First-principles data

LaAl3Te6 (space group P2, #3) by r2SCAN+rVV10 → ΔHf -0.85 eV per atom
CuMgMnPtSe4 (space group P-3m1, #164) by r2SCAN+rVV10 → crystal density 7.06 g/cc, energy above the convex hull of competing phases 46 meV/atom, atomisation energy per atom 4.02 eV per atom, density of states at the Fermi energy 0.15 per eV per atom
SiSeBr2 (space group Pna21, #33) by diffusion Monte Carlo on cohesion (with LDA's fixed nodes) → diffusion Monte Carlo cohesive energy 3.31 eV per atom
Te2S5 (space group P-1, #2) by r2SCAN+rVV10 → crystal density 3.44 g/cc, energy above the convex hull of competing phases 85 meV/atom, atomisation energy per atom 2.83 eV per atom
KIn3Al4Se8 (space group P1, #1) by r2SCAN+rVV10 → ΔHf -0.93 eV per atom
Y2NbO5 (space group P-1, #2) by r2SCAN → crystal density 5.49 g/cc, energy above the convex hull of competing phases 14 meV/atom, atomisation energy per atom 7.13 eV per atom
NiAu2ZrO4 (space group C2/c, #15) by r2SCAN+U → total magnetic moment per atom 0.00 μB per atom
Hg2CdSeS2 (space group Cmc21) by HSE06 → calculated minimum direct band gap 0.83 eV
Cs2Cu2Te7Se (space group P21, #4) by r2SCAN+rVV10 → rigidity modulus 11 GPa, Young's modulus of elasticity 27 GPa
Ti3Nb2Mn6Zn (space group P-1) by r2SCAN → cell volume per atom 15.2 Å^3/atom
GaGeSb (space group P-3m1, #164) by r2SCAN+rVV10 → total magnetic moment per atom 0.00 μB per atom
Mg3SiPN5 (space group P21, #4) by r2SCAN+rVV10 → cell volume per atom 10.7 Å^3/atom
VTe2 (space group P-3m1, #164) by r2SCAN+D4 → cell volume per atom 26.2 Å^3/atom; vs measured: VTe2 (C2/m): volume 24.47 Å³/atom (diffraction)
SrHfSnS5 (space group P21/c, #14) by r2SCAN → cell volume per atom 28.1 Å^3/atom
W4CrFePtCu (space group P4/nmm, #129) by r2SCAN (remark: the magnetic order is undecided) → total magnetic moment per atom 0.00 μB per atom
CrZr2AsSe4 (space group P3m1, #156) by r2SCAN+rVV10 (remark: the magnetic order is undecided) → total magnetic moment per atom 0.36 μB per atom
Sc2GaN3 (space group Pnma, #62) by r2SCAN → ΔHf -1.29 eV per atom
ZrSe2 (space group R-3m, #166) by r2SCAN+rVV10 → total magnetic moment per atom 0.00 μB per atom
V4MoS4 (space group I4/m, #87) by r2SCAN → total magnetic moment per atom 0.00 μB per atom
Ga (space group Fm-3m) by r2SCAN → crystal density 6.49 g/cc, atomisation energy per atom 2.70 eV per atom, density of states at the Fermi energy 0.40 per eV per atom; vs measured: Ga (Cmce): cohesive energy 2.81 eV per atom (0 K); Ga (face-centred orthorhombic, Cmce): density 5.91 g/cm³ (293 K)
MnGeN2(120) slab (space group Pna21, #33) by r2SCAN → surface energy γ 1.74 J m⁻²
Cs2MgGe4 (space group Pccn) by r2SCAN → cell volume per atom 39.3 Å^3/atom
Co2Al9 (space group P21/c) by r2SCAN → rigidity modulus 83 GPa, Young's modulus of elasticity 200 GPa
K23Zr12ClO36 (space group P1, #1) by HSE06 → crystal density 3.31 g/cc, energy above the convex hull of competing phases 46 meV/atom
C28H26O4N8S14 (space group P-1, #2) by HSE06+D3 → ΔHf 0.01 eV per atom
Bi2NiTcO6 (space group R3, #146) by r2SCAN+rVV10 → ΔHf -1.42 eV per atom
β-NaFeO2-type CdGeN2 by HSE06 → calculated minimum direct band gap 2.31 eV
Zr2WCrB2N2 (space group Amm2, #38), NSP calculation by r2SCAN → rigidity modulus 195 GPa, Young's modulus of elasticity 477 GPa
Ta2Co3Ni(20-25) slab (space group R-3m, #166) by r2SCAN → surface energy γ 2.91 J m⁻²
Fe2Pt (space group I41/amd, #141) by r2SCAN → cell volume per atom 13.4 Å^3/atom
V2OS3 (space group C2/m) by r2SCAN+rVV10 → crystal density 3.53 g/cc, energy above the convex hull of competing phases 113 meV/atom, atomisation energy per atom 5.02 eV per atom, density of states at the Fermi energy 0.42 per eV per atom
Ag3NiNbO5 (space group P-1, #2) by r2SCAN+U → crystal density 6.89 g/cc, energy above the convex hull of competing phases 33 meV/atom